Simulation summary

According to HSE06, ZnBa2TeO6 (R-3m) has a lattice parameter along the a axis of 5.829 Å, a lattice constant c of 28.72 Å, a ρ_calc of 6.646 g/cm³ and a mean NN distance of 2.115 Å. In experiments on it, a = 5.824, c = 28.692 Å (12-layer polytype, powder, 295 K, X-ray diffraction). According to r²SCAN, MgHg3Se3Te (P3m1) (-1.5% biaxial strain in the (11-20) plane) has a lattice parameter along the a axis of 4.381 Å, a lattice constant c of 14.15 Å, a ρ_calc of 6.883 g/cm³, a mean NN distance of 2.652 Å, a smallest first-neighbour distance of tellurium of 2.775 Å and a longest Te–X distance (X = first-shell neighbor) of 2.827 Å. At the r²SCAN level, Pt6CoCr (P4mm) (+1% isotropic strain within the (001) plane) shows a lattice parameter along the a axis of 3.925 Å, a lattice constant c of 7.684 Å, a ρ_calc of 17.98 g/cm³, a mean NN distance of 2.737 Å, a smallest first-neighbour distance of chromium of 2.753 Å and a longest Cr–X distance (X = first-shell neighbor) of 2.775 Å. According to r²SCAN, Cu2SrSnSe4 (I-42m) has a lattice parameter along the a axis of 6.729 Å, a lattice constant c of 8.901 Å, a ρ_calc of 5.350 g/cm³, a mean NN distance of 2.586 Å, a smallest first-neighbour distance of selenium of 2.507 Å and a longest Se–X distance (X = first-shell neighbor) of 2.539 Å. According to r²SCAN, Zn2Hg2CdSe5 (R3m) has a lattice parameter along the a axis of 4.209 Å, a lattice constant c of 104.2 Å, a ρ_calc of 6.477 g/cm³ and a mean NN distance of 2.545 Å. According to r²SCAN, WV2Ti (Immm) (-2% isotropic strain within the (100) plane) has a lattice parameter along the a axis of 3.158 Å, a lattice constant b of 4.338 Å, a lattice constant c of 8.460 Å, a ρ_calc of 9.558 g/cm³, a mean NN distance of 2.594 Å and a smallest first-neighbour distance of titanium of 2.683 Å. According to r²SCAN, Ni2PtMn (P4/mmm) (external pressure of 2.5 GPa) has a lattice parameter along the a axis of 3.674 Å, a lattice constant c of 3.672 Å, a ρ_calc of 12.31 g/cm³, a mean NN distance of 2.597 Å and a ⟨d⟩ from the Ni site to its 12 NNs of 2.597 Å. At the HSE06 level, RuAsSe (P2_1) (+2% isotropic strain within the (001) plane) shows a lattice parameter along the a axis of 6.181 Å, a lattice constant b of 6.177 Å, a lattice constant c of 6.118 Å, a ρ_calc of 7.912 g/cm³, a mean NN distance of 2.437 Å and a smallest first-neighbour distance of selenium of 2.410 Å. Experimentally, unstrained RuAsSe (arsenopyrite type, P21/c) has a density of 8.11 g/cm³ (298 K, X-ray density). According to r²SCAN, InTi4As3 (P6_3/mmc) (+1% isotropic strain within the (11-20) plane) has a lattice parameter along the a axis of 3.615 Å, a lattice constant c of 26.49 Å, a ρ_calc of 5.940 g/cm³, a mean NN distance of 2.587 Å, a smallest first-neighbour distance of indium of 2.985 Å and a longest In–X distance (X = first-shell neighbor) of 2.994 Å. According to r²SCAN, α-Hf has a lattice parameter along the a axis of 3.195 Å, a lattice constant c of 5.031 Å, a ρ_calc of 13.33 g/cm³ and a mean NN distance of 3.119 Å. Measurements on Hf (P63/mmc) find a = 3.206, c = 5.087 Å (hexagonal) and a density of 13.31 g/cm³ (hexagonal, 298 K). According to r²SCAN, GeSiC (I-4m2) has a lattice parameter along the a axis of 3.383 Å, a lattice constant c of 14.66 Å, a ρ_calc of 4.462 g/cm³, a mean NN distance of 2.033 Å, a smallest first-neighbour distance of carbon of 1.973 Å and a longest C–X distance (X = first-shell neighbor) of 2.030 Å. At the r²SCAN level, AlInTe2 (I4/mcm) shows a lattice parameter along the a axis of 8.616 Å, a lattice constant c of 6.749 Å, a ρ_calc of 5.264 g/cm³, a mean NN distance of 2.825 Å and a minimum nearest-neighbour distance for In of 3.374 Å. According to r²SCAN+rVV10, C12H4I4Se2S4 (P-1) (external pressure of 2 GPa) has a lattice parameter along the a axis of 7.049 Å, a lattice constant b of 8.113 Å, a lattice constant c of 8.644 Å, a ρ_calc of 3.757 g/cm³, a mean NN distance of 1.493 Å and a smallest first-neighbour distance of sulfur of 1.708 Å. According to HSE06, FeCuBr2I2 (P1) (+1% isotropic strain within the (001) plane) has a lattice parameter along the a axis of 6.371 Å, a lattice constant b of 6.409 Å, a lattice constant c of 6.940 Å, a ρ_calc of 3.950 g/cm³, a mean NN distance of 2.451 Å and a smallest first-neighbour distance of copper of 2.496 Å. According to PBEsol, Rh5Ni (P4/mmm) has a lattice parameter along the a axis of 2.664 Å, a lattice constant c of 11.00 Å, a ρ_calc of 12.20 g/cm³ and a mean NN distance of 2.607 Å. According to r²SCAN, Al3Cu3Ni3NbTi2 (Imm2) (external pressure of 10 GPa) has a lattice parameter along the a axis of 4.117 Å, a lattice constant b of 12.36 Å, a lattice constant c of 5.864 Å, a ρ_calc of 7.083 g/cm³, a mean NN distance of 2.495 Å and a smallest first-neighbour distance of titanium of 2.494 Å. According to r²SCAN, Ga2Al4Au3La3 (Cm) has a lattice parameter along the a axis of 7.506 Å, a lattice constant b of 13.01 Å, a lattice constant c of 6.076 Å, a ρ_calc of 7.711 g/cm³, a mean NN distance of 2.737 Å and a β angle of the conventional unit cell of 114.3 °. At the r²SCAN+rVV10 level, Pb5GeO8 (P-1) (-1% isotropic strain within the (001) plane) shows a lattice parameter along the a axis of 5.177 Å, a lattice constant b of 5.403 Å, a lattice constant c of 8.101 Å, a ρ_calc of 9.307 g/cm³, a mean NN distance of 2.040 Å and a smallest first-neighbour distance of lead of 2.131 Å. According to PBEsol, NiErO2 (R-3m) (remark: not the ground state) has a lattice parameter along the a axis of 3.510 Å, a lattice constant c of 16.57 Å, a ρ_calc of 7.269 g/cm³ and a mean NN distance of 1.893 Å. At the r²SCAN level, Ni7Ta (C2/m) (spin-polarized, FM) shows a lattice parameter along the a axis of 8.006 Å, a lattice constant b of 3.535 Å, a lattice constant c of 7.125 Å, a ρ_calc of 10.88 g/cm³, a mean NN distance of 2.466 Å and a β angle of the conventional unit cell of 116.3 °. According to HSE06, RbVBr6 (F-43m) has a lattice parameter along the a axis of 10.57 Å, a ρ_calc of 3.459 g/cm³, a mean NN distance of 2.585 Å, a smallest first-neighbour distance of vanadium of 2.419 Å and a longest V–X distance (X = first-shell neighbor) of 2.419 Å. At the r²SCAN+D3(BJ) level, C6H2F4O2 (P2_1/c) (+1% isotropic strain within the (010) plane) shows a lattice parameter along the a axis of 6.609 Å, a lattice constant b of 4.652 Å, a lattice constant c of 10.07 Å, a ρ_calc of 2.066 g/cm³, a mean NN distance of 1.240 Å and a smallest first-neighbour distance of fluorine of 1.338 Å. At the r²SCAN level, Zn6Sr (P4/mmm) shows a lattice parameter along the a axis of 4.095 Å, a lattice constant c of 8.218 Å and a d_avg (Zn site to first-shell neighbours) of 2.555 Å. At the PBEsol level, Ni5Co (P2/m) (+0.5% isotropic strain within the (100) plane) shows a lattice parameter along the a axis of 4.231 Å, a lattice constant b of 2.452 Å, a lattice constant c of 6.032 Å, a ρ_calc of 9.350 g/cm³, a mean NN distance of 2.441 Å and a smallest first-neighbour distance of cobalt of 2.443 Å.